Within SevenNet-l3i5+D3(BJ) (machine-learned potential), Cu2Mg2Ba3Sb4 in P-3m1, no. 164 is found to have an average volume per atom of 29.7 Å³ per atom.

Within r2SCAN, Co3Ru2 in P4/mmm is found to have an average volume per atom of 11.9 Å³ per atom.

Within PET-OMAD-S (machine-learned potential), CaNi2As2 in P4/nmm (-4.5% biaxial strain in the (001) plane) is found to have an average volume per atom of 15.4 Å³ per atom.

In experiments on unstrained Cu2ZnSnS4 (I-4), the volume is 20.02 Å³/atom (293 K, diffraction). Cu2ZnSnS4 in I-4 (+0.8% biaxial strain in the (110) plane) was studied in PBEsol, where its average volume per atom equals 19.6 Å³ per atom.

Pd2Ti in I4/mmm, no. 139 (under 20 GPa pressure) was studied in r2SCAN, where its average volume per atom equals 14.0 Å³ per atom.

Within LDA, AlKSe2 in I-42d, no. 122 (under 4 GPa pressure) is found to have an average volume per atom of 23.7 Å³ per atom.

Re2Sc2BC2 in P1, no. 1 was studied in SevenNet-0 (machine-learned potential), where its average volume per atom equals 13.2 Å³ per atom.

Within Stillinger-Weber (force field), Zn5CdSSe5 in P3m1, no. 156 (uniaxial [11-20] strain of -1.6%) is found to have an average volume per atom of 23.0 Å³ per atom.

Within PET-OMat-S (machine-learned potential), NbMoCN in P4/mmm, no. 123 is found to have an average volume per atom of 10.8 Å³ per atom.

Within r2SCAN, ordered AgSbSe0.5S2.5 in Cm, no. 8 (under 3 GPa pressure) is found to have an average volume per atom of 23.2 Å³ per atom.

Within HISS, Al4RuIr5Ta2 in I4/mmm, no. 139 is found to have an average volume per atom of 13.9 Å³ per atom.

As measured, PtMo3 (Pm-3n) has a volume of 15.50 Å³/atom (diffraction). A15 PtMo3 was studied in PBEsol, where its average volume per atom equals 15.2 Å³ per atom.